First-principles data

With PBEsol, we obtain for ZB gallium monoarsenide (-1% uniaxial strain parallel to [111]) (remark: without LO-TO splitting) a top optical phonon of 267 cm⁻¹. In experiments on unstrained GaAs (F-43m), the highest zone-centre phonon is 269 cm⁻¹ (far-infrared ellipsometry).

Calculations on ReTiSi (space group P-62m) (+1% uniaxial strain parallel to [0001]) with r2SCAN (remark: without LO-TO splitting) yield a top optical phonon of 481 cm⁻¹.

Calculations on rhombohedral lead(II) zirconate (space group R3m) with PBE yield a density of 7.638 g/cm³, a mean distance to the nearest neighbour of 2.124 Å, a lattice constant a of 5.935 Å, a lattice constant c of 7.407 Å and a mean distance from the Zr site to its 3 nearest neighbours of 2.044 Å. As measured, PbZrO3 (Pbam) has a density of 8.3 g/cm³.

Calculations on Ga₃As₂Sb (space group Imm2) (-0.75% equibiaxial strain in (001)) with PBEsol yield a longest distance from Ga to its first shell of neighbours of 2.630 Å and a strain normal to the (001) plane of 0.675 %.

Calculations on Sn₄InAu₃ (space group P-3m1) with r2SCAN+rVV10 yield a calculated band gap of 0.00 eV.

Calculations on Heusler InCu₂Sc (space group Fm-3m) with PBE yield a density of states within about 0.2 eV of the Fermi level of 0.378 states/eV per atom, a mean Fermi velocity of 6.023 10⁵ m/s, a Drude plasma energy (mean over directions) of 4.802 eV and a resistivity times mean free path, ρλ (mean over directions) of 13.42 10⁻¹⁶ Ω m².

With PBE+D3(BJ), we obtain for VCrS₄ (space group P-6m2) (+0.75% equibiaxial strain in (0001)) a lattice constant a of 3.097 Å, a lattice constant c of 11.65 Å, a density of 3.968 g/cm³, a mean distance to the nearest neighbour of 2.316 Å, a shortest distance from V to its first shell of neighbours of 2.333 Å and a longest distance from V to its first shell of neighbours of 2.333 Å.

Calculations on an ultrathin sheet of CuCa₂O₂Br₂ (under an in-plane biaxial strain of +0.8%) with PBE yield a density of states within about 0.2 eV of the Fermi level of 0.124 states/eV per atom.